First-principles data

Formula & Symmetry & System & Functional & Remark & Result & lab value \\
\hline
L10 NiFe & - & (001) in-plane biaxial strain of -2% & PBEsol & - & density of states within about 0.2 eV of the Fermi level 0.637 states/eV per atom; mean Fermi velocity 4.465 10⁵ m/s; spin polarisation near the Fermi level -23.73 %; largest spin moment on one atom 2.445 μB; energy relative to the unstrained cell 7.765 meV/atom; mean in-plane stress, positive in tension -5.500 GPa & unstrained NiFe (alloy, Fm-3m): ordered moment 2.6 μB (for Fe, neutron diffuse scattering) \\
VW$_2$MoSi$_8$ & Cmmm & - & PET-OMat-S (machine-learned potential) & - & bulk modulus 200 GPa & - \\
Pb$_2$SnTiO$_6$ & P4mm & - & HSEsol & - & calculated smallest direct gap 3.243 eV & - \\
HFeSe$_2$ & Pnnm & - & PBEsol & - & net magnetic moment 0.19 μB per atom & - \\
GeSi3C6 & Cm & -2.4% biaxial strain in the (010) plane & r2SCAN+D3(BJ) & - & calculated band gap 0.00 eV & - \\
HgPb$_2$TeO$_6$ & Fm-3m & - & PBE & - & lowest optical phonon at the zone centre (negative if imaginary) -211.1 cm⁻¹ & - \\
MgHfAgTl & F-43m & - & PET-OMat-S (machine-learned potential) & - & volume 20.9 Å³ per atom & - \\
ReRu & R-3m & - & RPBE & - & calculated band gap 0.00 eV & - \\
AlGa3N3As & Cm & - & PBE & - & volume 14.1 Å³ per atom & - \\
NiCu & P-6m2 & - & PBE & - & mean Fermi velocity 3.310 10⁵ m/s & - \\
fcc Cu & - & (001) in-plane biaxial strain of +2% & PBE & doubtful: the differences between the cells may be largely numerical noise or rounding & density of states within about 0.2 eV of the Fermi level 0.307 states/eV per atom & - \\
Ta$_2$O$_5$ & I4/mmm & - & revPBE & - & calculated band gap 1.48 eV & Ta2O5 (phase not stated): band gap 4.2 eV (300 K) \\